Computed values

Formula & Space group & measured & Theory & Remark & Result \\
\hline
ScTaC2 & Imma, No. 74 & - & PBEsol & - & mass density 9.132 g/cm^3; avg. NN distance rNN 2.222 Å; unit-cell parameter a 6.337 Å; unit-cell parameter b 9.011 Å; unit-cell parameter c 6.367 Å \\
alpha′-Ag3In & Pm-3m, No. 221 & Ag3In (alloy, P63/mmc): Young's modulus = 82.3 GPa (303 K, nanoindentation) & PET-OMat-S (machine-learned potential) & - & modulus of rigidity (Hill average) 12.17 GPa; Hill Young's modulus EH 34.67 GPa; single-crystal elastic constant C11 78.27 GPa; single-crystal elastic constant C12 75.24 GPa; single-crystal elastic constant C44 33.65 GPa; Poisson's ratio from the Hill-averaged bulk and shear moduli 0.424 \\
Cd3S2Se & P31m & - & LDA & doubtful: it includes the strain energy of another functional's geometry & formation energy per atom -0.6 eV atom⁻¹ \\
Pb2CGe & P3m1, No. 156 & - & PBEsol & - & mean density of states in a window of roughly ±0.4 eV centred on EF 0.308 states/eV per atom \\